First-principles data

Q: What does PET-MAD-S 1.6 (machine-learned potential) give for monoclinic cobalt diantimonide in P2_1/c (uniaxial [100] strain of +0.5%)?
A: The volume is 20.2 Å³/atom.

Task: estimate the DFT (PBEsol) result for Ga3AlSb2As2 in Pmm2 (under biaxial strain of +1% in the (100) plane).
Answer: volume 26.1 Å³/atom

Task: estimate the PET-OMAD-S (machine-learned potential) result for WMoN2 in P3m1 (P3m1 chemical order, 12% hetero-pairs).
Answer: volume 9.9 Å³/atom

Q: What does r2SCAN meta-GGA give for Ba2TiSnO6 in P4/mmm (under biaxial strain of -1.6% in the (100) plane)?
A: The volume is 13.2 Å³/atom.

Q: What does PET-OMat-S (machine-learned potential) give for RuPdNi2Ge4 in Pm (under biaxial strain of -0.75% in the (001) plane)?
A: The volume is 14.7 Å³/atom.

Task: estimate the DFT (PBE) result for BeMnFeNi in P1.
Answer: volume 10.4 Å³/atom

Q: What does rev-vdW-DF2 give for diamond-structure Pb in Fd-3m?
A: The volume is 43.0 Å³/atom.
As measured, Pb (Fm-3m) has a volume of 30.33 Å³/atom (diffraction).

Task: estimate the PET-OMat-S (machine-learned potential) result for BaSrPdO3 in Imm2 (at p = 3 GPa).
Answer: volume 16.3 Å³/atom

Q: What does DFT (PBEsol) give for BaPbZr2O6 in Pmm2 (uniaxial [010] strain of -1%)?
A: The volume is 14.5 Å³/atom.

Q: What does PET-OMat-S (machine-learned potential) give for SnGeO4 in Cmmm (under biaxial strain of +1% in the (001) plane)?
A: The volume is 11.3 Å³/atom.

Q: What does DFT (PBEsol) give for MnGa2PbO6 in R-3 (at p = 3 GPa)?
A: The volume is 11.5 Å³/atom.

Q: What does DFT (PBEsol) give for ReWMo2O12 in I4mm (-1.2% uniaxial strain along [001])?
A: The volume is 13.6 Å³/atom.

Q: What does DFT (PBE) give for Zr2GeSiO8 in I-4m2?
A: The volume is 11.7 Å³/atom.

Task: estimate the DFT (PBEsol) result for Cu2TlSe2 in I4/mmm (under biaxial strain of -1.2% in the (100) plane).
Answer: volume 19.9 Å³/atom

Task: estimate the DFT (PBEsol) result for TaCuAl10 in R-3 (uniaxial [0001] strain of +1%).
Answer: volume 15.8 Å³/atom

Q: What does DFT (PBEsol) give for CuNiSe2 in P3m1 (+2% biaxial strain in the (0001) plane)?
A: The volume is 18.4 Å³/atom.

Q: What does DFT-LDA give for rutile zinc(II) fluoride (uniaxial [001] strain of -3%)?
A: The volume is 11.1 Å³/atom.
In the lab, unstrained ZnF2 (P42/mnm) shows a volume of 11.56 Å³/atom (293 K, diffraction).

Q: What does DFT-LDA give for Bi2Te in P-3m1 (under biaxial strain of +1.5% in the (0001) plane)?
A: The volume is 33.2 Å³/atom.

Q: What does MACE-MPA-0 (machine-learned potential) give for Pb3Cd2S4Se in R3m?
A: The volume is 25.0 Å³/atom.

Q: What does DFT-LDA give for Cu3Sn in Pmmn (at p = 6 GPa)?
A: The volume is 13.0 Å³/atom.
In experiments on Cu3Sn (Pmmn) at ambient pressure, the volume is 14.05 Å³/atom (diffraction).

Task: estimate the MACE-MPA-0 (machine-learned potential) result for Sc3Co2Ge3 in Cmcm (under biaxial strain of +1% in the (001) plane).
Answer: volume 16.6 Å³/atom
Experimentally, unstrained Sc3Co2Ge3 (Cmcm) has a volume of 16.76 Å³/atom (diffraction).

Q: What does DFT (PBEsol) give for hexagonal zinc telluride in P6_3mc?
A: The volume is 28.0 Å³/atom.
As measured, it has a volume of 27.59 Å³/atom (diffraction).

Task: estimate the r2SCAN meta-GGA result for H4MnO2Br2 in C2/m (uniaxial [010] strain of +3%) (remark: not the ground state).
Answer: volume 14.9 Å³/atom

Q: What does rev-vdW-DF2 give for Sn3Si3C4Ge2 in P3m1?
A: The volume is 16.8 Å³/atom.

Task: estimate the PET-OMAD-S+D3(BJ) (machine-learned potential) result for Bi3Te2Se in P3m1 (uniaxial [1-100] strain of -4.5%).
Answer: volume 29.8 Å³/atom

Task: estimate the DFT (PBE) result for cubic perovskite strontium titanium trioxide.
Answer: volume 12.3 Å³/atom
Measurements on it find a volume of 11.91 Å³/atom (diffraction).

Q: What does DFT (PBEsol) give for InGa3O6 in Cm?
A: The volume is 11.5 Å³/atom.

Q: What does PET-OMat-S (machine-learned potential) give for CrTiHfN3 in Imm2 (under biaxial strain of +1% in the (001) plane)?
A: The volume is 10.3 Å³/atom.

Task: estimate the DFT (PBE) result for NiIrGe in P4/nmm.
Answer: volume 13.6 Å³/atom

Task: estimate the DFT (PBEsol) result for scandium monoarsenide (ScAs) in F-43m.
Answer: volume 27.6 Å³/atom
In the lab, ScAs (Fm-3m) shows a volume of 20.39 Å³/atom (diffraction).

Q: What does PBE+D3(BJ) give for Sn5MgO6 in P4mm (under biaxial strain of +1.6% in the (001) plane)?
A: The volume is 17.6 Å³/atom.

Q: What does BLYP give for Mg2CuO3 in Immm (remark: doubtful)?
A: The volume is 10.0 Å³/atom.